Formula & Space group & Case & Method & Incompressibility [GPa] & observed \\
\hline
Cs3KI4 & Pm-3m & - & PET-OMAD-S (machine-learned potential) & 9 & - \\
Ti$_2$InB & P6$_3$/mmc & - & r2SCAN & 111 & - \\
TiTaW$_2$ & P4/mmm & - & PBEsol & 236 & - \\
zinc-blende AlP & F$\bar{4}$3m & - & PBEsol & 87 & bulk modulus 95 GPa \\
Mg$_3$PbSe$_4$ & Pm$\bar{3}$m & - & PET-OMAD-S (machine-learned potential) & 54 & - \\
Ca3BN3 & P4/mmm & -3.6% biaxial strain in the (001) plane & PBEsol & 108 & - \\
Hg$_2$ZnTe$_3$ & P3m1 & - & PBEsol & 44 & - \\
Ta$_2$VN$_3$ & P$\bar{6}$2m & - & r2SCAN & 325 & - \\
CaGaGeH & P3m1 & - & PET-OMAD-S (machine-learned potential) & 54 & - \\
TiPtSi & F$\bar{4}$3m & - & PBEsol & 181 & - \\
ordered W$_{0.5}$Mo$_{0.5}$Ge$_{0.5}$Si$_{0.5}$ & Pmm2 & - & PBEsol & 213 & - \\
defect chalcopyrite ZnAl$_2$Se$_4$ & - & with the lattice vectors of CdAl$_2$Se$_4$ & PBEsol & 30 & ZnAl2Se4 (defect chalcopyrite, I-4): bulk modulus 43.7 GPa (second-order Birch-Murnaghan fit, high-pressure X-ray diffraction) \\
zinc-blende CdSe & F-43m & at 1 GPa & PBEsol & 57 & CdSe (P63mc) at ambient pressure: bulk modulus 54 GPa (polycrystal, 298 K) \\
B20 PtAl & - & pressurized to 5 GPa & PBEsol & 227 & - \\
WCo$_2$Al & P4/mmm & - & SevenNet-0 (machine-learned potential) & 229 & - \\
MoRuRhAl & P4mm & - & PBEsol & 254 & - \\
galena (PbS) & Fm-3m & - & PBE & 53 & bulk modulus 62.8 GPa (rocksalt (B1)) \\
WCu2Pt & P4/mmm & - & r2SCAN & 218 & - \\
NbP & P-6m2 & - & PBEsol & 200 & NbP (I41md): bulk modulus 207 GPa (synchrotron XRD in a diamond anvil cell) \\
Ba2NH & R-3m & - & PBEsol & 37 & - \\
Nb2Mo3 & R-3m & - & PET-OMat-S (machine-learned potential) & 221 & - \\
PtAl4 & I4/mmm & - & r2SCAN & 119 & - \\
chalcopyrite CuInTe$_2$ & - & - & PBEsol & 51 & bulk modulus 45.4 GPa (chalcopyrite) \\
Ga$_2$AlNP$_2$ & Imm2 & - & PBEsol & 107 & - \\